Q: What does DFT-PBE give for CaCo2As2 [I4/mmm]?
A: The DOS near E_F (about ±0.2 eV) is 0.552 states/eV per atom, the degree of spin polarisation around E_F is 21.32 % and the max. atomic spin moment m_s is 0.655 Bohr magnetons.
Measurements on CaCo2As2 (I4/mmm) find an ordered moment of 0.37 μB (for Co, 10 K, saturation magnetisation).

Q: What does DFT-PBEsol give for the (11-20) surface of NbSi3C4 [P3m1] (7.8 Å film)?
A: The DOS near E_F (about ±0.2 eV) is 0.186 states/eV per atom.

Q: What does DFT-PBE give for SbVSe4 [P2/m]?
A: The DOS near E_F (about ±0.2 eV) is 0.610 states/eV per atom, the degree of spin polarisation around E_F is 43.51 % and the max. atomic spin moment m_s is 0.902 Bohr magnetons.

Q: What does DFT-PBEsol give for the (001) surface of Ru2Si [Pnma] (7.4 Å thin film)?
A: The DOS near E_F (about ±0.2 eV) is 0.963 states/eV per atom.

Q: What does DFT (LDA) give for D019 Fe3Ge?
A: The DOS near E_F (about ±0.2 eV) is 1.028 states/eV per atom, the degree of spin polarisation around E_F is -19.50 % and the max. atomic spin moment m_s is 1.942 Bohr magnetons.
Measurements on it find an ordered moment of 2 μB (hexagonal kagome, Mn3Sn type, for Fe).

Q: What does PW91 give for IrPtSi2 [P2_1/m]?
A: The DOS near E_F (about ±0.2 eV) is 0.142 states/eV per atom.

Q: What does DFT (LDA) give for the (110) surface of Sc2BC2 [I4/mmm] (4.7 Å thin film)?
A: The DOS near E_F (about ±0.2 eV) is 0.496 states/eV per atom.

Task: estimate the DFT (LDA) result for NiCu2 [C2/m].
Answer: DOS near E_F (about ±0.2 eV) 0.723 states/eV per atom